[SevenNet-0 (machine-learned potential)] orthorhombic RbKAl2Br8 [Cmmm, no. 65] (remark: without LO-TO splitting): top optical phonon = 370 cm⁻¹
[SevenNet-0 (machine-learned potential)] monoclinic BiFe2SbO6 [Cm, no. 8], under biaxial strain of +2% in the (100) plane: energy relative to the unstrained cell = 3.986 meV/atom, mean in-plane stress, positive in tension = 2.173 GPa
[PBEsol] BiSbSeTe2, 2D slab: lowest optical phonon at the zone centre (negative if imaginary) = 43.51 cm⁻¹
[r2SCAN] CsCl-type LaHg: density of states within about 0.2 eV of the Fermi level = 1.341 states/eV per atom, mean Fermi velocity = 3.260 10⁵ m/s
[rev-vdW-DF2] Sn4TiS2Se8 [P3m1]: volume = 24.8 Å³ per atom
[r2SCAN+D3(BJ)] orthorhombic TaMo2ReS8 [Pmm2, no. 25], -1.5% biaxial strain in (010), no Poisson relaxation: mean distance to the nearest neighbour = 2.392 Å, shortest distance from S to its first shell of neighbours = 2.372 Å, longest distance from S to its first shell of neighbours = 2.427 Å
[r2SCAN+rVV10] trigonal YbMg2Bi2 [P-3m1, no. 164], under biaxial strain of -2.4% in the (0001) plane (remark: 4f levels left out): computed smallest direct gap = 1.040 eV [expt.: unstrained YbMg2Bi2 (P-3m1): band gap 0.2 eV (powder, thermal gap from Arrhenius fit of intrinsic resistivity)]
[PBEsol] orthorhombic Hf6ZrTaN8 [Fmm2, no. 42], under biaxial strain of +3% in the (100) plane: volume = 11.8 Å³ per atom
[SevenNet-0 (machine-learned potential)] trigonal Ca2PbF6 [P-3m1, no. 164], under biaxial strain of +1% in the (11-20) plane: energy relative to the unstrained cell = 0.949 meV/atom, mean in-plane stress, positive in tension = 0.984 GPa
[MACE-MPA-0 (machine-learned potential)] 4H-silver [P63/mmc, no. 194]: volume = 18.0 Å³ per atom [expt.: volume 18.04 Å³/atom (diffraction)]
[PBE] Fe3Co2Ni [Cmmm], -1% biaxial strain in the (001) plane: lattice constant a = 3.861 Å, lattice constant b = 11.59 Å, lattice constant c = 3.068 Å, density = 8.320 g/cm³, mean distance to the nearest neighbour = 2.456 Å, shortest distance from Fe to its first shell of neighbours = 2.446 Å
[LDA] rhombohedral Co3PdSi4 [R3, no. 146]: density of states within about 0.2 eV of the Fermi level = 0.431 states/eV per atom
[MACE-MPA-0 (machine-learned potential)] cubic Sc2Ti2O7 [Fd-3m, no. 227]: volume = 10.9 Å³ per atom
[r2SCAN] Sr2CoTl2O6 [Cmce]: largest spin moment on one atom = 2.490 μB
[SevenNet-0 (machine-learned potential)] cubic Ta4N [Pm-3m, no. 221]: shear modulus (Hill average) = 36.87 GPa, Young's modulus (Hill average) = 104.1 GPa, elastic constant C11 = 334.9 GPa, elastic constant C12 = 126.2 GPa, elastic constant C44 = 15.10 GPa
[PBEsol] CuH [P63mc] (remark: doubtful): elastic constant C11 = 170.9 GPa, elastic constant C12 = 105.1 GPa, elastic constant C13 = 104.7 GPa, elastic constant C33 = 170.3 GPa